First-principles data

* ruthenium tetroxide [C2/c], under biaxial strain of -3% in the (100) plane: GW (G₀W₀@r2SCAN) calculated direct gap Eg,dir 4.720 eV
* Cu2CdTiSe2Te2 [Fmm2]: DFT-HSE06 calculated direct gap Eg,dir 1.336 eV
* C15H30InN3O3S3 [P-1], at 1.5 GPa: r2SCAN+D4 calculated direct gap Eg,dir 4.050 eV
* Ca3Ga3O14SbSi2 [P321], under biaxial strain of +3% in the (0001) plane: DD-RSH-CAM calculated direct gap Eg,dir 7.326 eV
* CCuNS [P63mc]: DFT-HSE06 calculated direct gap Eg,dir 3.669 eV, optical transition energy (median) 6.745 eV; vs experiment: CCuNS (rhombohedral beta-CCuNS, R3m): smallest direct gap 3.84 eV (film, UV-vis absorption)
* N2O2Pt [R-3m], uniaxially strained by -1.2% along [1-100]: HSE06+D3(BJ) calculated direct gap Eg,dir 3.888 eV, optical transition energy (median) 7.288 eV
* AlAs4Ga5P2 [Pmm2], sheared by +5.4% between the [010] and [001] axes: SCAN calculated direct gap Eg,dir 1.166 eV
* C5N4 [R3c], at 1 GPa: DD-r2SCANH calculated direct gap Eg,dir 9.610 eV
* BaBiLi [P63/mmc]: WC calculated direct gap Eg,dir 0.547 eV
* InSbSnTe4, sheet: WC calculated direct gap Eg,dir 0.671 eV
* GaAl4As4Sb [Imm2], -0.75% biaxial strain in the (001) plane: LC-ωPBE (remark: doubtful: the k-mesh, or the interpolation on it, may be too coarse) calculated direct gap Eg,dir 7.376 eV
* ordered Hf0.5Zr0.5Mo2O8 [C2], at 10 GPa: B3PW91 calculated direct gap Eg,dir 4.657 eV
* FNbO3Rb2 [I4mm]: DFT-PBEsol calculated direct gap Eg,dir 2.478 eV
* carbonyl sulfide [R3m]: r2SCAN+D3(BJ) calculated direct gap Eg,dir 5.251 eV
* ordered Mg0.5Zn0.5O [Cm]: DFT-r2SCAN calculated direct gap Eg,dir 2.373 eV; vs experiment: Mg0.5Zn0.5O (alloy, P63mc): band gap 4.5 eV (film)
* B3In2N5 [I-4m2]: DFT-HSE06 calculated direct gap Eg,dir 1.702 eV